Ca3TaO4 (space group Pm-3m, #221) | PW91+U | calculated band gap: 0.00 eV
Cr3TiSi4 (space group R3, #146) | LAK (remark: doubtful: it includes the strain energy of another functional's geometry) | formation energy: -0.01 eV/atom
TiCo (space group P-6m2) | GGA-PBEsol | lattice constant a: 2.821 Å | lattice constant c: 3.757 Å | density: 6.851 g/cm³ | mean distance to the nearest neighbour: 2.486 Å | shortest distance from Co to another atom: 2.486 Å
PrMn5Ga7 (space group Cm, #8) | GGA-PBE | volume: 15.6 Å³/atom
TaMoN2 (space group P3m1), +0.5% uniaxial strain along [0001] | r²SCAN | volume: 10.4 Å³/atom
AuNiSn2 (space group P-3m1, #164), with the lattice vectors of PdNiSn2 | GGA-PBE | mean distance to the nearest neighbour: 2.618 Å | mean distance from the Au site to its 8 nearest neighbours: 2.772 Å
Y2Ga2AlInN6 (space group P1, #1), P1-type order, 50% pairs of dissimilar atoms | GGA-PBE | energy relative to the P1 order with 71% unlike pairs: -4.325 meV/atom
wurtzite BeS (space group P63mc) | GGA-PBEsol | formation energy: -1.09 eV/atom [experiment: BeS (zincblende, F-43m): formation enthalpy = -56 kcal/mol, or -1.21 eV/atom (298.15 K, solution calorimetry)]
SnAsBr (space group P3m1) | rVV10 (remark: without LO-TO splitting) | highest zone-center phonon: 196 cm-1
Ga2OTeI2 (space group Pmm2), on the lattice of Cr2OTeI2 | r2SCAN+rVV10 | density of states within about 0.2 eV of the Fermi level: 0.311 states/eV per atom
Au3NbSe4 (space group P-43m, #215) | PBE+D3(BJ)-ATM | hole mass (harmonic mean over directions): 0.422 m_e | shear modulus (Hill average): 17.10 GPa | Young's modulus (Hill average): 43.98 GPa | elastic constant C11: 69.04 GPa | elastic constant C12: 16.75 GPa
Ta2O5 (space group Cmmm, #65), under biaxial strain of +3% in the (001) plane, other dimensions fixed | GGA-PBE | calculated band gap: 2.08 eV [experiment: unstrained Ta2O5 (phase not stated): band gap = 4.0 eV (approximate)]
CdHgCo4O8 (space group F-43m, #216) | GGA-PBE | formation energy: -0.93 eV/atom
SrMnO3 (space group Pm-3m, #221) | GGA-PBEsol (remark: not the ground state) | density: 5.815 g/cm³ | mean distance to the nearest neighbour: 2.052 Å | lattice constant a: 3.789 Å | shortest distance from Mn to another atom: 1.895 Å [experiment: a = 3.804 Å (cubic perovskite, powder, diffraction)]
Mg4Ga2O7 (space group P63/mmc), at 4 GPa | GGA-PBEsol | lattice constant a: 3.205 Å | lattice constant c: 32.03 Å | density: 4.064 g/cm³ | mean distance to the nearest neighbour: 1.941 Å | shortest distance from Ga to its first shell of neighbours: 1.850 Å | longest distance from Ga to its first shell of neighbours: 2.076 Å
SnMoO5 (space group Amm2, #38) | r²SCAN (remark: doubtful: it includes the strain energy of another functional's geometry) | formation energy: -1.77 eV/atom
In2Ga3P5 (space group R3m, #160), under an applied pressure of 2 GPa | PET-OMAD-S (machine-learned potential) | lowest optical phonon at the zone centre (negative if imaginary): 40.21 cm⁻¹
NaNbO3 (space group R3m, #160) | GGA-PBE (remark: doubtful: it includes the strain energy of another functional's geometry) | energy relative to the Pm-3m structure: -9.36 meV/atom
RuCoBr6 (space group P-31m, #162) | PBE+D3(BJ) (remark: doubtful) | density of states within about 0.2 eV of the Fermi level: 0.465 states/eV per atom | spin polarisation near the Fermi level: -82.81 %
MoSSe (space group P-6m2, #187), uniaxial [1-100] strain of -2.4% | DFT-LDA (remark: without LO-TO splitting) | highest zone-center phonon: 468 cm-1 [experiment: MoSSe (Janus 2H-type monolayer, P3m1): highest zone-centre phonon = 441 cm⁻¹ (monolayer, 298 K, Raman)]
RhPt (space group R-3m, #166) | PET-OMAD-S (machine-learned potential) (remark: without LO-TO splitting) | highest zone-center phonon: 225 cm-1
HgZn3S2Te2 (space group P3m1, #156), (0001) in-plane biaxial strain of -1% | GGA-PBEsol | volume: 24.7 Å³/atom
Ga6AlP3As4 (space group R3m, #160) | SevenNet-l3i5 (machine-learned potential) | volume: 22.4 Å³/atom
HfPtSi (space group F-43m, #216) | DFT-LDA (remark: without LO-TO splitting) | highest zone-center phonon: 267 cm-1